Computed values

The (100) surface of Rh2InSn intermetallic (space group I4/mmm) (8.7-Å-thick slab) was studied in HSE06 hybrid DFT, where its computed E_gap equals 0.00 eV. Within mBJ, calcium niobium vanadium oxide (CaNbVO6) (space group Cm) (remark: doubtful: the cells may differ in a second way, such as a distortion that only some of them made, so their differences needn't come from the stated change) is found to have a computed E_gap of 3.16 eV. The (10-10) surface of Ti3W3Al2 intermetallic (space group R32) (6.1-Å-thick slab) was studied in HSE06 hybrid DFT, where its computed E_gap equals 0.00 eV. The (10-10) surface of titanium germanide (Ti2Ge) (space group P63/mmc) (11.6-Å-thick slab) was studied in HSE06 hybrid DFT, where its computed E_gap equals 0.00 eV. Within HSE06 hybrid DFT, EuCa2Pb4 intermetallic (space group Immm) is found to have a computed E_gap of 0.00 eV. Within HSE06 hybrid DFT, the (11-20) InGa4P4As surface (space group R3m) (5.9-Å-thick slab) is found to have a computed E_gap of 1.08 eV. MgCdGa7 intermetallic (space group Imm2) was studied in HISS, where its computed E_gap equals 0.00 eV. Within r2SCAN meta-GGA, the (110) surface of IrCuAl2 intermetallic (space group Cmme) (8.6-Å-thick slab) is found to have a computed E_gap of 0.00 eV. Sn3GeSe4 (space group P4/mmm) was studied in GGA-PBEsol, where its computed E_gap equals 0.00 eV. Mg2Zn2SiGeO8 (space group Cm) was studied in HSE03, where its computed E_gap equals 3.65 eV. Within HSE06 hybrid DFT, lanthanum scandium aluminum oxide (LaScAl2O6) (space group P4/mmm) is found to have a computed E_gap of 3.44 eV. Within HSE06 hybrid DFT, Sr2ScBiO6 (space group R-3) is found to have a computed E_gap of 3.67 eV. Within HSE06 hybrid DFT, the (110) surface of calcium zinc germanide (Ca3Zn2Ge4) (space group C2/m) (11.7-Å-thick slab) is found to have a computed E_gap of 0.00 eV. Within HSE12, the (001) surface of CsC2N5 (space group C2/c) (15.0 Å film) is found to have a computed E_gap of 6.06 eV. Within GGA-PBEsol, the (010) ordered PbSe0.6Te0.4 surface (space group Immm) (6.3-Å-thick slab) is found to have a computed E_gap of 0.88 eV. Within HSE06 hybrid DFT, Ta10BiSb (space group C2/m) is found to have a computed E_gap of 0.00 eV. The (010) surface of Mn (space group Cmcm) (13.7 Å film) was studied in HSE06 hybrid DFT, where its computed E_gap equals 0.00 eV. When bulk Mn (P4132) is measured, the band gap is 0 eV (a metal, no gap). Within r2SCAN+SOC, AgAl8 intermetallic (space group I4/mmm) is found to have a computed E_gap of 0.00 eV. A sheet of TiSn4S9Se (space group Cm) (1 layer) was studied in HSE06+D3(BJ) (remark: doubtful: differences from other cells or methods may come from unequal k-meshes, smearings or other settings), where its computed E_gap equals 1.18 eV. Within HSEsol, the (110) surface of Sc3BiTe2 (space group I4/mmm) (8.8 Å film) is found to have a computed E_gap of 0.00 eV. Within HSE06+D3(BJ), Pt2PdTe4Se2 (space group Cm) is found to have a computed E_gap of 0.00 eV. Within DD-r2SCANH, ordered Mg0.5Hg0.5Se (space group Cm) is found to have a computed E_gap of 1.68 eV. Within mTASK, lead oxide (Pb3O4) (space group Pbam) is found to have a computed E_gap of 1.92 eV. Experiment gives Pb3O4 (red lead, P42/mbc) a band gap of 2.25 eV. magnesium lutetium scandium boride (MgLuScB6) (space group P-6m2) was studied in r2SCAN meta-GGA, where its computed E_gap equals 0.00 eV.